r2SCAN run on AlB2-type MnB2, vanadium on the Mn site, 1 out of 8 finished: lattice parameter a = 3.008 angstrom, lattice parameter c = 3.025 angstrom, mean distance between the dopant and its 12 nearest neighbours = 2.300 angstrom, volume change per atom = -0.001 %
r2SCAN run on Al6Fe (No. 63), Ga on the Al site (Ga_Al) (site 2 of 3), 1 out of 24 finished: lattice parameter a = 7.378 angstrom, lattice constant b = 6.398 angstrom, lattice parameter c = 8.702 angstrom, mean distance between the dopant and its 11 nearest neighbours = 2.737 angstrom, volume change per atom = 0.023 %
r2SCAN run on YLaGeSe (No. 160) finished: lattice parameter a = 4.265 angstrom, lattice parameter c = 21.02 angstrom
r2SCAN run on rock-salt TiN (Fm-3m), Cr substituting for Ti, 1 in 16 finished: lattice parameter a = 4.228 angstrom, mean distance between the dopant and its 6 nearest neighbours = 2.091 angstrom, volume change per atom = -0.316 %
r2SCAN run on Al6CuPt (No. 47), Si on the Al site (Si_Al) (site 1 of 3), 1 out of 24 finished: lattice parameter a = 2.762 angstrom, lattice constant b = 5.651 angstrom, lattice parameter c = 7.621 angstrom, mean distance between the dopant and its 12 nearest neighbours = 2.821 angstrom, volume change per atom = -0.609 %
PBEsol run on Zn2CdMg2Te5 (No. 1), In on the Zn site (In_Zn) (site 1 of 2), 1 out of 6 finished: lattice parameter a = 4.503 angstrom, lattice constant b = 4.504 angstrom, lattice parameter c = 18.45 angstrom, mean distance between the dopant and its 4 nearest neighbours = 2.922 angstrom, volume change per atom = 2.573 %
r2SCAN run on Cr2VScO6 (No. 146), Zn on the Cr site (Zn_Cr) (site 1 of 2), 1 out of 8 finished: lattice parameter a = 5.080 angstrom, lattice parameter c = 13.75 angstrom, mean distance between the dopant and its 6 nearest neighbours = 2.105 angstrom, volume change per atom = 0.388 %
r2SCAN run on BiPtSe (No. 198) finished: lattice parameter a = 6.505 angstrom; vs experiment: a = 6.42 Å
r2SCAN run on ZnNiAs (No. 216), Pd on the Ni site (Pd_Ni), 1 out of 8 finished: lattice parameter a = 5.660 angstrom, mean distance between the dopant and its 8 nearest neighbours = 2.550 angstrom, volume change per atom = 2.509 %
r2SCAN run on Co6MgP4 (No. 187), S on the P site (S_P) (9-fold site), 1 out of 12 finished: lattice parameter a = 6.495 angstrom, lattice parameter c = 3.346 angstrom, mean distance between the dopant and its 9 nearest neighbours = 2.248 angstrom, volume change per atom = 0.043 %
r2SCAN run on RhPd4Zn5 (P4/mmm) finished: lattice parameter a = 3.047 angstrom, lattice parameter c = 14.82 angstrom
r2SCAN run on Ca2SbAt (No. 166) finished: lattice parameter a = 4.669 angstrom, lattice parameter c = 23.09 angstrom
r2SCAN run on HfMnCu4Ga2 (P4/mmm) finished: lattice parameter a = 4.248 angstrom, lattice parameter c = 6.121 angstrom, density ρ = 9.425 g cm⁻³, mean NN distance = 2.593 angstrom, mean nearest-neighbour (NN) distance of hafnium for a coordination number of 14 = 2.823 angstrom
r2SCAN run on ZrCo2Si2 (No. 139), vanadium on the Zr site, 1 out of 5 finished: lattice parameter a = 3.701 angstrom, lattice parameter c = 9.596 angstrom, mean distance between the dopant and its 16 nearest neighbours = 2.940 angstrom, volume change per atom = -1.026 %
PBEsol run on CuAl2-type FeGe2, Mg on the Ge site (Mg_Ge), 1 out of 16 finished: lattice parameter a = 5.845 angstrom, lattice parameter c = 4.863 angstrom, mean distance between the dopant and its 15 nearest neighbours = 2.874 angstrom, volume change per atom = 0.999 %
r2SCAN run on Ti6CoIn2 (P-62m), Pb substituting for In, 1 in 6 finished: lattice parameter a = 7.588 angstrom, lattice parameter c = 3.178 angstrom, mean distance between the dopant and its 11 nearest neighbours = 2.973 angstrom, volume change per atom = 0.427 %
r2SCAN run on SnZnCu2Se3Te (No. 8) finished: lattice parameter a = 8.232 angstrom, lattice constant b = 8.173 angstrom, lattice parameter c = 7.110 angstrom
r2SCAN run on GaAl3Sb3As (No. 160), Pb on the Ga site (Pb_Ga), 1 out of 4 finished: lattice parameter a = 8.598 angstrom, lattice parameter c = 10.62 angstrom, mean distance between the dopant and its 4 nearest neighbours = 2.904 angstrom, volume change per atom = 2.411 %
PBEsol run on Ag2SiS3 (No. 14) finished: lattice parameter a = 6.498 angstrom, lattice constant b = 6.540 angstrom, lattice parameter c = 13.07 angstrom, β (conventional cell) = 117.5 deg
r2SCAN run on Sn8Cu7Au (No. 10), Bi on the Sn site (Bi_Sn) (site 3 of 3), 1 out of 16 finished: lattice parameter a = 5.098 angstrom, lattice constant b = 8.354 angstrom, lattice parameter c = 7.268 angstrom, mean distance between the dopant and its 6 nearest neighbours = 2.808 angstrom, volume change per atom = 1.005 %
PBEsol run on PbBi2SnO6 (No. 146) finished: lattice parameter a = 5.955 angstrom, lattice parameter c = 30.88 angstrom, density ρ = 8.825 g cm⁻³, mean NN distance = 2.174 angstrom, mean nearest-neighbour (NN) distance of bismuth for a coordination number of 3 = 2.297 angstrom
r2SCAN run on Ga2ZnS2Te2 (No. 1) finished: lattice parameter a = 5.577 angstrom, lattice constant b = 5.772 angstrom, lattice parameter c = 6.772 angstrom
PBEsol run on zinc-blende CdTe (F-43m), Re substituting for Cd, 1 in 16 finished: lattice parameter a = 6.470 angstrom, mean distance between the dopant and its 4 nearest neighbours = 2.569 angstrom, volume change per atom = -0.868 %
HSE06 run on Zn2CdMg2O5 (No. 44) finished: lattice parameter a = 3.297 angstrom, lattice constant b = 3.301 angstrom, lattice parameter c = 23.27 angstrom